First-principles data

At the GGA-PBEsol level, rhombohedral AlO6Y3 (R3) ((0001) plane strained biaxially by -1.6%) shows a volume of 12.3 Å^3/atom.

According to PET-MAD-S 1.6 (machine-learned potential), orthorhombic Al4CuTi (Cmme) has a volume of 16.0 Å^3/atom.

According to GGA-PBEsol, tetragonal bismuth oxyselenide (I4/mmm) ((110) plane strained biaxially by +0.8%) has a volume of 18.5 Å^3/atom. Measurements on unstrained Bi2O2Se (I4/mmm) find a volume of 18.49 Å³/atom (diffraction).

At the MACE-MPA-0 (machine-learned potential) level, trigonal Be2Ge2ScTa (P-3m1) (under an applied pressure of 4 GPa) shows a volume of 13.7 Å^3/atom.

At the r²SCAN level, InGa3As3Sb (Cm) shows a volume of 25.7 Å^3/atom.

At the GGA-PBEsol level, triclinic Hf4La2LiNaO12 (P1) shows a volume of 12.9 Å^3/atom.

At the rev-vdW-DF2 level, In2B3Sb5 (Fmm2) (at 0.5 GPa) shows a volume of 23.9 Å^3/atom.

According to CHGNet 0.3.0 (machine-learned potential), bcc niobium has a volume of 18.5 Å^3/atom. When it is measured, the volume is 17.98 Å³/atom (diffraction).

At the WC level, NaLiS2 (P63/mmc) shows a volume of 19.5 Å^3/atom.

According to PET-MAD-S 1.6 (machine-learned potential), NiAs-type BiRh has a volume of 21.2 Å^3/atom. Measurements on it find a volume of 20.55 Å³/atom (diffraction).

According to Stillinger-Weber (force field), wurtzite zinc selenide (P6_3mc) has a volume of 22.8 Å^3/atom. In experiments on ZnSe (P63mc), the volume is 22.39 Å³/atom (diffraction).

According to GGA-PBEsol, trigonal Si5Sn7 (P3m1) ((0001) plane strained biaxially by -2%) has a volume of 27.5 Å^3/atom.

At the rev-vdW-DF2 level, AlP (P63/mmc) (at 3 GPa) shows a volume of 21.4 Å^3/atom.

At the rev-vdW-DF2 level, trigonal H2NiO2 (P-3m1) shows a volume of 7.6 Å^3/atom. Experiment gives H2NiO2 (P-3m1) a volume of 7.80 Å³/atom (293 K, diffraction).

At the PET-OMAD-S (machine-learned potential) level, InScN2 (P3m1) shows a volume of 14.8 Å^3/atom.

According to PET-OMAD-S (machine-learned potential), monoclinic HfO8Ti2Zr (Cm) (uniaxially strained by -1% along [010]) has a volume of 13.1 Å^3/atom.

At the GGA-PBEsol level, tetragonal sodium niobate (P4mm) shows a volume of 12.4 Å^3/atom. When NaNbO3 (Pbcm) is measured, the volume is 11.88 Å³/atom (diffraction).

At the GGA-PBE level, orthorhombic palladium monogermanide shows a volume of 16.6 Å^3/atom. As measured, it has a volume of 15.75 Å³/atom (diffraction).

According to r²SCAN, tetragonal Ba3Sn2Te7 (I4/mmm) (under an applied pressure of 1 GPa) has a volume of 37.1 Å^3/atom.

At the GGA-PBE level, orthorhombic AlGaNP (Pmm2) ((010) plane strained biaxially by +1%) shows a volume of 15.7 Å^3/atom.

At the PET-OMat-S (machine-learned potential) level, Ba2YInSe5 (Cmc21) (+3% biaxial strain in the (001) plane) shows a volume of 32.0 Å^3/atom. Experiment gives unstrained Ba2YInSe5 (Cmc21) a volume of 29.37 Å³/atom (153 K, diffraction).

According to PBE+D3(BJ), zincblende cadmium selenide (F-43m) has a volume of 28.7 Å^3/atom. As measured, CdSe (P63mc) has a volume of 28.05 Å³/atom (diffraction).

At the GGA-PBE level, GeSi2 (Cm) (at 4 GPa) shows a volume of 20.6 Å^3/atom.

According to GGA-PBE, hexagonal Ge3Hf3N8 (P-6) has a volume of 14.9 Å^3/atom.